formula & symmetry & system & measured & method & remark & formation energy per atom [eV per atom] \\
\hline
AuIn3 & I4/mmm & - & - & WC & doubtful: it includes the strain energy of another functional's geometry & -0.03 \\
NbTi2HfO8 & Cmmm & - & - & DFT-r2SCAN & doubtful: it includes the strain energy of another functional's geometry & -3.28 \\
zirconium dodecaboride & Fm-3m & - & - & RPBE & doubtful: it includes the strain energy of another functional's geometry & -0.21 \\
B4N3As & Amm2 & - & - & LDA+SOC & doubtful: it includes the strain energy of another functional's geometry & -0.41 \\
SnMn6GeC2 & P4/mmm & - & - & DFT-PBEsol & - & -0.14 \\
SnNiH3 & Cmcm & - & - & WC & doubtful: it includes the strain energy of another functional's geometry & 0.09 \\
Cd2Mg & Fd-3m & - & - & PET-OMAD-S (machine-learned potential) & - & -0.03 \\
scheelite-type NaO4I & I4_1/a & - & formation enthalpy -429 kJ/mol (298 K) & DFT-PBE & - & -0.48 \\
LaYSc2O6 & P4/mmm & - & - & WC & doubtful: it includes the strain energy of another functional's geometry & -3.29 \\
CrTiS2 & P-3m1 & - & - & DFT-r2SCAN & doubtful: it includes the strain energy of another functional's geometry & -1.24 \\
Si2ZrO6 & Immm & - & - & DFT (LDA) & doubtful: it includes the strain energy of another functional's geometry & -2.54 \\
PbSn3S8 & Cmmm & - & - & DFT-PBEsol & - & -0.15 \\
VSn2S6 & P-3m1 & - & - & PBE+D3(BJ) & - & -0.61 \\
SnSi2Ge3 & I-4m2 & - & - & DFT-r2SCAN & - & 0.06 \\
MnMo4As & P4/mcc & - & - & DFT-PBE & - & 0.08 \\
platinum diarsenide & Pnnm & - & PtAs2 (Pa-3): formation enthalpy -175.7 kJ/mol (powder, 298 K, torsion effusion decomposition pressures) & DFT-PBE & - & -0.46 \\
Al5InP2As4 & Pmm2 & - & - & PET-OMat-S (machine-learned potential) & - & -0.46 \\
ZnMgAs2O7 & C2/m & C2-ordered, unlike-pair fraction 67% & - & PBEsol+D3 & doubtful: it includes the strain energy of another functional's geometry & -1.63 \\
V3Ti4N7 & C2/m & - & - & PET-OMAD-S (machine-learned potential) & - & -1.63 \\
NaLi5Mn3F18 & C2 & - & - & PBE+U & - & -2.88 \\
Al3B5Sb8 & P3m1 & - & - & PBE+D3(BJ) & - & 0.42 \\
Co7CdO8 & Cm & - & - & PBE+U & - & -1.29 \\
TaYPb2F12 & C222 & - & - & BLYP & doubtful: it includes the strain energy of another functional's geometry & -3.27 \\
CoIr & Pm & - & - & PET-OMat-S (machine-learned potential) & - & 0.05 \\
Ge3SiC2 & P3m1 & - & - & DFT-r2SCAN & - & 1.25 \\
InSbSe2Te & R3m & - & - & DFT (LDA) & - & -0.28 \\
Ga6Se2Te7 & C2/m & - & - & r2SCAN+rVV10 & doubtful: it includes the strain energy of another functional's geometry & -0.28 \\
SnBi2NiO6 & Cm & - & - & DFT-PBEsol & not the ground state; doubtful: it includes the strain energy of another functional's geometry & -1.23 \\
Mn3CoO4 & R-3m & - & - & DFT-PBEsol & - & -1.07 \\
Ba2CdHgO4 & Pmn21 & - & - & MACE-MPA-0 (machine-learned potential) & - & -1.75 \\
Ni2Al & P-3m1 & - & - & DFT-PBEsol & - & -0.51 \\
CuPt-ordered In2PAs & R3m & - & - & DFT-PBEsol & - & -0.19 \\